DFT results

compound, symmetry, case, method, remark, result, observed
Ga1 In1 N4 O2 P2, #1, -, GGA-PBEsol, -, mean interatomic distance between indium and its 4 nearest neighbouring atoms 2.075 Å, -
Cl6 Ni1 Rb2 Zn1, #164, -, LDA (VWN)+U, -, net magnetization 0.20 μ_B/atom, -
lanthanum copper oxytelluride (100), #129, d_slab = 8.3 Å, GGA-PBEsol, -, ionization potential (IP) 3.15 eV, -
Ga2 Se1 Te1, -, 2D sheet, r²SCAN, doubtful, ionization potential (IP) 5.75 eV, -
S5 Se3 Sn4, #8, -, HSE06@PBE, -, calculated direct band gap 1.706 eV, "SnS1.25Se0.75 (alloy, P-3m1): optical gap = 1.71 eV (300 K, piezoreflectance)"
Mo1 Si4 W1 (110), #123, d_slab = 4.5 Å, optB88-vdW, doubtful: it includes the strain energy of another functional's geometry, E_surf 2.23 J/m², -
Al1 As3 Ga1 In1 (010), #44, d_slab = 4.1 Å, GGA-PBEsol, -, ionization potential (IP) 5.25 eV, -
Si4 Ta1 Ti1, #22, "Sc-for-Ti substitution, substituted fraction x = 1/6", GGA-PBEsol, -, electronic density of states near the Fermi level (within about 0.4 eV) 0.262 states/eV per atom, -
B2 Fe1 Ni1 (100), #31, d_slab = 7.7 Å, r²SCAN, doubtful, WF 5.14 eV, -
In2AlN3, Cm, "neutral N vacancy (site 4 of 6), 24-atom cell", r²SCAN, doubtful, total magnetic moment per cell 0.458 μB; maximum site-projected spin moment 0.029 μB, -
VF2, P42/mnm, -, LDA, doubtful: it includes the strain energy of another functional's geometry, E_form -2.51 eV atom⁻¹, -
Pd3 Pt1 Sb4 Sc4, #215, -, r²SCAN, -, bulk modulus B_0 112 GPa, -